DFT results

At the HSE06 level, ordered BeTe₀.₅Se₀.₅ (I4̄2d, No. 122) shows a calculated energy band gap of 2.94 eV.

At the r²SCAN level, B1 CrN shows a magnetic moment of 0.00 μB per atom.

According to r²SCAN, La₂₄ThTi₁₁O₆₀ (Pm, No. 6) has a magnetic moment of 0.00 μB per atom.

At the r²SCAN+U level, Ca₃BeCo₁₆O₃₂ (P1, No. 1) shows a magnetic moment of 0.00 μB per atom.

At the r²SCAN+rVV10 level, SrAg₂BiSb (P4/nmm, No. 129) shows a compression modulus of 58 GPa.

At the r²SCAN level, YZr2Sn (Cmcm) shows a modulus of elasticity in shear of 29 GPa and a Young's modulus (Y) of 77 GPa.

At the r²SCAN+rVV10 level, CaMgPb (Pnma, No. 62) shows a magnetic moment of 0.00 μB per atom.

At the band alignment in G0W0 (on r²SCAN's bands) level, the scheelite-type CaMoO₄(001) surface shows a G0W0 ionization potential of the most stable surface of 8.86 eV and a depth of the G0W0 conduction band minimum below the vacuum level at the most stable surface of 3.19 eV.

At the r²SCAN level, the Fe₃Al₂Ge(101̄3) surface (P6₃/mmc, No. 194) shows a surface energy of 1.70 J/m^2.

At the HSE06 level, CaMgZnP2 (P3m1) shows a calculated energy band gap of 1.91 eV.

According to r²SCAN, Y₁₂Si₅S₂₈ (P1, No. 1) has a compression modulus of 70 GPa.

Experiment gives SrHfO3 (Pnma) a band gap of 6.1 eV (film, spectroscopic ellipsometry). Experiment gives SrHfO3 (cubic perovskite, Pm-3m) a band gap of 6.1 eV. At the HSE06 level, SrHfO₃ (R3̄, No. 148) shows a calculated direct band gap of 6.25 eV and a calculated energy gap including spin-orbit interaction of 6.17 eV.

At the r²SCANh level, BaMg₂₆Se₂₇ (Fm3̄m, No. 225) shows a V/N of 21.0 Å³/atom.

At the r²SCAN level, the ErAuGe(101̄3) surface (P6₃mc, No. 186) shows a surface energy of 1.28 J/m^2.

At the r²SCAN level, Pr₂CuS (Pnma, No. 62) (no spin) shows a ρ of 6.29 g/cm3 and a D(E_F) of 0.49 per eV per atom.

According to r²SCAN, LiCrTiO₄ (Imma, No. 74) has an elongation of the Wulff shape of 1.027, a flatness of the equilibrium crystal habit of 1.11, a largest {hkl} Wulff area fraction of 43 %, a mean surface energy of the equilibrium morphology of 1.31 J/m^2 and a 5 nm particle formation energy of -2.708 eV atom⁻¹.